Computed values

SevenNet-0 (machine-learned potential) predicts that Al5 As1 N2 P2 (space group R3m, no. 160) has a lowest zone-centre optic mode frequency (negative when imaginary) of 55.79 1/cm. AM05 predicts that the neutral V_Sb defect in cuprostibite (dicopper antimonide) (in the antimony-rich limit, using a cell of 24 atoms) (remark: doubtful: it includes the strain energy of another functional's geometry) has a ΔE_f of 2.05 eV. PET-MAD-S 1.6 (machine-learned potential) predicts that Ge4 Pb1 Si1 Sn2 (space group Pm, no. 6) has a bulk modulus B of 53 GPa. PBE+D2 predicts that C3 Ge1 Si4 (space group P4̄3m, no. 215) (remark: doubtful) has a DOS within ~0.4 eV of E_F of 0.117 states/eV per atom. PBEsol gives Ni2 Pt1(001) surface (space group P2/m, no. 10) (12.5 Å slab) an average nearest-neighbor distance of 2.500 angstrom, an extent of the slab's atomic coordinates along the surface normal of 10.38 angstrom and a shortest nearest-neighbor distance of 2.474 angstrom. r2SCAN predicts that the Cl_Se defect (site 3 of 6) in Pt4 S1 Se6 Te1 (space group P3m1, no. 156) (1 out of 24) has a DOS within ~0.4 eV of E_F of 0.267 states/eV per atom. HSE06@PBE predicts that α-gallium mononitride(101̄0) surface (8.3 Å slab) has an ionisation energy of 6.54 eV. In experiments on GaN (P63mc), the ionisation energy is 7.5 eV (p-type; sum of electron affinity and band gap). rSCAN predicts that Cu4Mn2SiGeS8 (space group Pm) (remark: doubtful: it includes the strain energy of another functional's geometry) has a ΔH_mix relative to Cu₂MnGeS₄ (Pmn21) and Cu₂MnSiS₄ (Pmn21) of 0.692 meV atom⁻¹. HSE06 gives the Ge_B defect in a sheet of boron nitride (1 out of 16) (remark: doubtful) an EA of 3.57 eV. r2SCAN gives C2 Nb1 Ta1 (space group P1, no. 1) a DOS within ~0.4 eV of E_F of 0.321 states/eV per atom. HSE06@PBE predicts that Cd1 Mg2 O4 Zn1 (space group P3m1, no. 156) has a theoretical band gap of 2.13 eV. WC predicts that Ba2ZrTiO6 (space group Fm-3m) has a formation enthalpy of -3.30 eV atom⁻¹. PET-MAD-S 1.6 (machine-learned potential) gives Hf1 N1 Ti1(100) surface (space group Pmn2₁, no. 31) (6.2 Å slab) a specific surface energy of 2.61 J m-2. PBE gives the (100) surface of Ti2AlAs (space group Imm2) (6.9 Å film) a workfunction of 3.37 eV. r2SCAN predicts that Ge2 Se1 Sn1 Te2(112̄0) surface (space group P3m1, no. 156) (6.3 Å slab) has an ionisation energy of 5.07 eV. PBEsol+D3(BJ) predicts that Al4 As1 P2 Sb1(112̄0) surface (space group R3m, no. 160) (8.1 Å slab) has an EA of 4.24 eV. r²SCAN+SOC gives C2 W1 Zr1(112̄0) surface (space group P6̄m2, no. 187) (6.2 Å slab) (remark: doubtful: it includes the strain energy of another functional's geometry) a specific surface energy of 3.31 J m-2. MACE-MPA-0 (machine-learned potential) predicts that Hg2 Mg5 S4 Se4 Zn1 (space group Imm2, no. 44) has a G_Hill of 16.98 GPa, a Hill-averaged Young's modulus of 45.61 GPa, a maximum phonon frequency at Γ (simulation cell) of 310.7 1/cm and a ΔH_mix relative to HgZn₃S₂Se₂ (Amm2) and HgMg₃S₂Se₂ (Amm2) of 7.263 meV atom⁻¹. HSE06@PBE predicts that Cd5 Mg1 Te6 (space group P3m1, no. 156) has a theoretical maximum gap around the Fermi energy of 1.562 eV and a theoretical energy of the lowest unoccupied state relative to the highest occupied state of 1.562 eV. PBE+D3(BJ) gives Al3 N2 P1 (space group Cmc2₁, no. 36) (remark: doubtful: it includes the strain energy of another functional's geometry) a formation enthalpy of -1.07 eV atom⁻¹. LDA gives a 2D form of Br6 Pb1 Ti1 (space group R3, no. 146) (1 ML) a theoretical lowest direct band-gap energy E_dir of 1.439 eV. PBEsol gives the neutral V_Mg defect (site 2 of 6) in Mg6 S3 Se1 Te2 (space group Pmm2, no. 25) (periodic cell with 24 atoms) an average outward relaxation of the first-neighbor shell around the defect of -0.034 angstrom and a displacement d_max of the most displaced host atom of 0.236 angstrom. MACE-MPA-0 (machine-learned potential) predicts that O substituting for N (site 2 of 3) in YSc4N5 (space group R-3m) (1 in 15) has a substitution energy of -3.37 eV. LDA predicts that the (11-20) surface of ScTlS2 (space group P63/mmc) (7.5 Å film) has a theoretical band gap of 1.72 eV. Experimentally, bulk ScTlS2 (P63/mmc) has a band gap of 1.51 eV (optical). PBEsol predicts that Cu1 In2 P1 S2(100) surface (space group I4̄m2, no. 119) (4.0 Å slab) has an average nearest-neighbor distance of 2.362 angstrom, an extent of the slab's atomic coordinates along the surface normal of 4.350 angstrom and a shortest nearest-neighbor distance of 2.271 angstrom. PBE predicts that Mo3 S2 Te6 W1 (space group P6̄m2, no. 187) has a theoretical energy of the lowest unoccupied state relative to the highest occupied state of 0.000 eV. HSE06 predicts that the neutral Zn_Te defect (4-fold site) in Hg2 Te3 Zn1 (space group C2, no. 5) (biaxially strained by -2% in the (100) plane (ordered-cell indices), supercell of 24 atoms) has a theoretical maximum gap around the Fermi energy of 0.684 eV and a theoretical energy of the lowest unoccupied state relative to the highest occupied state of 0.684 eV. vdW-DF-cx gives a sheet of WMoVS6 (space group Cm) (1 layer) a workfunction of 5.80 eV. r²SCAN+D4 gives the Bi_Cd defect (next to 1 S and 3 Se) in Cd2 S1 Se1 (space group R3m, no. 160) (-3% biaxial strain in the (0001) plane (cubic {111}), 1 in 14 substituted) a theoretical maximum gap around the Fermi energy of 1.460 eV and a theoretical energy of the lowest unoccupied state relative to the highest occupied state of 0.000 eV. PBE gives the Zn_Co defect in Co2 Pd1 (space group P3̄m1, no. 164) (5.56% Zn-doped) a DOS within ~0.4 eV of E_F of 1.069 states/eV per atom, a degree of spin polarisation around E_F of -63.75 %, a M_tot per cell of 31.81 μB and a max. atomic spin moment m_s of 1.801 μB. PBEsol predicts that Mn1 S2 Zn1(112̄0) surface (space group P3m1, no. 156) (7.7 Å slab) (remark: not the ground state) has an ionisation energy of 4.98 eV. PBEsol gives the Cu_Ni defect in CrB-type nickel monoboride (1 out of 12) a lattice parameter a of 2.907 angstrom, a b-axis lattice constant of 7.325 angstrom, a c lattice constant of 2.971 angstrom, an average nearest-neighbor distance at the 7-coordinate dopant site of 2.187 angstrom and a per-atom volume change ΔV/V_0 of 0.883 %.